crystal, space group, system, measured, method, result
orthorhombic GaB2N3, Imm2, "+1.6% biaxial strain in the (001) plane, other dimensions held", -, HSE06@PBE, computed E_gap 4.31 eV
tetragonal Zr2InBiTe2, P-4m2, -, -, MACE-MPA-0 (machine-learned potential), K_0 84 GPa
tetragonal ordered Sc0.6In0.4N, I4/mmm, -, -, SevenNet-0 (machine-learned potential), c44 100.5 GPa; Hill-averaged Poisson ratio 0.277; longitudinal sound velocity v_l (polycrystalline) 7.384 km/s; polycrystalline transverse sound velocity 4.104 km/s; elastic-constant Debye temperature T_D 593.0 K
cadmium(II) iodide, -, sheet, -, LDA, CBM depth below vacuum 4.29 eV
monoclinic ZnMnO2, C2/m, -, -, PBE, average of the 6 shortest interatomic distances from the Zn site 2.183 Å
monoclinic WTaAl6, C2/m, -, -, PBE, density of states within about 0.2 eV of the Fermi energy 0.406 states/eV per atom
hexagonal NbWS4, P-6m2, +0.5% biaxial strain in the (0001) plane, -, PBE+D3(BJ), unit cell dimension a 3.240 Å; c-axis length 11.97 Å; crystal density 6.178 g/cm³; mean distance to the closest neighbouring atom 2.438 Å; shortest Nb–neighbor distance in the first coordination shell 2.451 Å; maximum distance from Nb to its first-shell neighbors 2.451 Å
orthorhombic indium(I) iodide, Cmcm, at 1.5 GPa, "InI (Cmcm): a = 4.763, b = 12.781, c = 4.909 Å (diffraction, on the paper's own axes); InI (Cmcm) at ambient pressure: density 5310 kg/m³", r2SCAN, unit cell dimension a 4.799 Å; length of lattice vector b 12.53 Å; c-axis length 4.659 Å; crystal density 5.729 g/cm³; mean distance to the closest neighbouring atom 3.197 Å; shortest I–neighbor distance in the first coordination shell 3.197 Å